Simulation summary

With r²SCAN, we obtain for monoclinic Pb2ZrSnO6 (Pm, no. 6) ((001)-plane biaxial strain: +0.75%) a mean atomic volume of 14.4 Å³/atom. Calculations on AgNiS2 (P63/mmc) (+0.75% biaxial strain in the (0001) plane) with GGA-PBEsol yield a mean atomic volume of 17.1 Å³/atom. Calculations on Zr2Fe2Cu (C2/c) with GGA-PBEsol yield a mean atomic volume of 15.0 Å³/atom. Calculations on Ba2WAlO6 (Fm-3m) with r²SCAN yield a mean atomic volume of 12.5 Å³/atom. Calculations on bcc Fe (Im-3m) (-2.4% uniaxial strain along [111]) with EAM (force field) yield a mean atomic volume of 11.5 Å³/atom. In the lab, unstrained Fe (Im-3m) shows a volume of 11.70 Å³/atom (8 K, diffraction). With GGA-PBEsol, we obtain for Ti2Pd3NiGe3 (Amm2) a mean atomic volume of 14.9 Å³/atom. With HSE, we obtain for orthorhombic VWO4 (Pmn21, no. 31) (remark: doubtful) a mean atomic volume of 11.7 Å³/atom. With GGA-PBEsol, we obtain for orthorhombic TaRh2 (Cmmm, no. 65) ((100)-plane biaxial strain: +0.75%) a mean atomic volume of 14.9 Å³/atom. Calculations on monoclinic Hf3V4N7 (C2/m, no. 12) with HSE yield a mean atomic volume of 10.1 Å³/atom. Calculations on rhombohedral Sn7S6Se (R-3, no. 148) with r²SCAN yield a mean atomic volume of 24.9 Å³/atom. Calculations on Mg3Ni2PdGa3 (P-6) (+2% uniaxial strain along [11-20]) with r²SCAN yield a mean atomic volume of 15.0 Å³/atom. With PET-OMat-S (machine-learned potential), we obtain for IrCo3Al4 (P4/mmm) a mean atomic volume of 12.2 Å³/atom.